DFT results

Calculations on Ca2N2Br (space group C2/c) (ε_biax = -0.5% in the (010) plane) with v2-sregTM yield a calculated electronic band gap of 0.00 eV.

With PET-OMAD-S (machine-learned potential), we obtain for Ru2MoNb3 (space group P4/mmm) (under uniaxial strain of -0.75% in the [001] direction) a cell volume per atom of 15.7 Å³ per atom.

With DFT (PBEsol), we obtain for SnZnCu2Se2Te2 (space group C2) (under uniaxial strain of +0.75% in the [001] direction) an electronic DOS in a window of about ±0.2 eV centered on the Fermi energy of 0.082 states/eV per atom, a strain energy of 0.178 meV/atom and a longitudinal stress in uniaxial tension (+) or compression (−) of 0.305 GPa.

With r2SCAN meta-GGA, we obtain for NbRb3Se3Te (space group Cc) a directionally averaged hole effective mass (harmonic mean) of 1.925 m₀ and a relative energy E_rel (reference: R3m ordering) of 1.183 meV/atom.

Calculations on ZrCu2Cs2Te4 (space group C222) with DFT (PBEsol) yield a directionally averaged hole effective mass (harmonic mean) of 0.739 m₀.

Calculations on Zn4PbSSe4 (space group R3m) with HSE06 hybrid DFT yield a calculated electronic band gap of 0.00 eV.

When Fe3Ge (Pm-3m) is measured, the saturation moment per atom is 1.65 μB (cubic). Calculations on Fe3Ge (space group Pm-3m) with TM yield a magnetization M of 1.61 Bohr magnetons per atom.

With HSE06 hybrid DFT, we obtain for MgCd3S2Se2 (space group R3m) (+2% biaxial strain in the (0001) plane) a cell volume per atom of 21.5 Å³ per atom.

With MVS, we obtain for In2NiO4 spinel (↑↓↑↓ spin stacking of (001) planes) a largest single-site spin moment (m_max) of 1.622 μ_B.

Calculations on antiperovskite InLa3N (space group Pm-3m) (ε_biax = +1.5% in the (001) plane) with PET-OMat-S (machine-learned potential) yield a strain energy of 4.979 meV/atom and a mean biaxial stress (tension positive) of 1.907 GPa.

Calculations on Ni2PtCo5 (space group I4/mmm) with DFT (PBEsol) yield a ΔH_f of -0.01 eV per atom.

Calculations on C22H14N2O2S (space group C2/c) with SCC-DFTB+LJ (tight binding) (remark: doubtful) yield an electron band mass of 8.21 m₀.

With HSE06 hybrid DFT, we obtain for Pt8SbP2 (space group C2/m) a cell volume per atom of 15.9 Å³ per atom.

Calculations on In2Au2Sb (space group P3m1) (at a pressure of 2 GPa) with WC yield an electronic DOS in a window of about ±0.2 eV centered on the Fermi energy of 0.396 states/eV per atom.

When TiIrGe (Pnma) is measured, the band gap is 0 eV (a metal, no gap). Calculations on TiIrGe (space group P-6m2) with HISS yield a calculated electronic band gap of 0.00 eV.

With r2SCAN meta-GGA, we obtain for Y5N (space group R-3m) (-2.25% axial strain along [1-100] at fixed cross-section) an electronic DOS in a window of about ±0.2 eV centered on the Fermi energy of 0.980 states/eV per atom, a strain energy of 4.999 meV/atom and a longitudinal stress in uniaxial tension (+) or compression (−) of -2.638 GPa.

Calculations on MoO2 (space group Pa-3) (lattice parameters set to RuO2 values) with LAK yield an electronic DOS in a window of about ±0.4 eV centered on the Fermi energy of 0.195 states/eV per atom, a spin polarization P close to the Fermi level of 98.52 % and a largest single-site spin moment (m_max) of 1.921 μ_B.

With DFT (PBEsol), we obtain for Au3V (space group Pm-3m) (ferromagnetic alignment) an a of 4.049 Å, a D_calc of 16.06 g/cm³ and an average nearest-neighbor distance of 2.863 Å.

With r2SCAN meta-GGA, we obtain for Cu2Ni7 (space group C2/m) a D_calc of 9.272 g/cm³, an average nearest-neighbor distance of 2.443 Å, an a of 10.51 Å, a unit-cell edge length b of 3.501 Å, a c of 5.520 Å and a conventional unit-cell parameter β of 108.5 deg.

Calculations on CuPdPtMn (space group F-43m) with PET-OMat-S (machine-learned potential) (remark: not the ground state) yield a ΔH_f of -0.27 eV per atom.

Calculations on beta-V2Mn2O7 (ε_biax = -0.8% in the (001) plane) with GAM yield a magnetization M of 0.91 Bohr magnetons per atom.

Calculations on GaMnSr (space group P4/nmm) with HSE06 hybrid DFT (remark: doubtful: it includes the strain energy of another functional's geometry) yield a ΔH_f of -0.19 eV per atom.

With PET-OMAD-S (machine-learned potential), we obtain for Zr3Rh2Ga4 (space group P-6) a cell volume per atom of 16.8 Å³ per atom.

Calculations on Ni2WMoTi4 (space group P4/mmm) with r2SCAN meta-GGA yield an elastic stiffness constant C33 of 285.4 GPa, an elastic stiffness constant C44 of 52.27 GPa, a Poisson's ratio (Hill) of 0.357, a polycrystalline P-wave velocity of 5.478 km/s, a polycrystalline transverse sound velocity of 2.585 km/s and a Debye temperature from elastic constants of 354.1 K.

With r2SCAN meta-GGA, we obtain for AlCu3 (space group P6_3/mmc) (ε_biax = -1.5% in the (10-10) plane) a c of 4.125 Å, a D_calc of 7.605 g/cm³, an average nearest-neighbor distance of 2.534 Å, a shortest Cu–X distance (X in the first shell) of 2.527 Å, a distance from Cu to its farthest first-shell neighbor of 2.617 Å and an out-of-plane strain normal to (10-10) of 1.482 %.

With DFT-LDA, we obtain for Zn6S3SeTe2 (space group Cm) a calculated electronic band gap of 0.71 eV.

With r2SCAN meta-GGA, we obtain for La2YMn4Sn4 (space group Immm) (at 6 GPa) (remark: not the ground state) an a of 4.604 Å, a unit-cell edge length b of 7.093 Å, a c of 15.02 Å, a D_calc of 7.188 g/cm³, an average nearest-neighbor distance of 2.834 Å and a shortest Y–X distance (X in the first shell) of 3.107 Å.

With HSE06 hybrid DFT, we obtain for Ni2ZrSi2 (space group I4/mmm) (ε_biax = -1% in the (100) plane) a calculated electronic band gap of 0.00 eV.

With HSE06 hybrid DFT, we obtain for Cs2SiH6 (space group Fm-3m) a calculated minimum direct energy gap of 3.800 eV, a Hill shear modulus of 8.56 GPa, a Young's modulus (Voigt–Reuss–Hill average) of 21.84 GPa, an elastic stiffness constant C11 of 27.60 GPa, an elastic stiffness constant C12 of 10.54 GPa and an elastic stiffness constant C44 of 8.58 GPa.

Calculations on Co4Pt3Ni3 (space group P3m1) with PET-OMat-S (machine-learned potential) yield a ΔH_f of 0.03 eV per atom.

With PET-MAD-S 1.6 (machine-learned potential), we obtain for Hg4Se3Te (space group R3m) a cell volume per atom of 31.2 Å³ per atom.

With SCAN, we obtain for InNb2Hf (space group P4/mmm) an electronic DOS in a window of about ±0.2 eV centered on the Fermi energy of 0.918 states/eV per atom.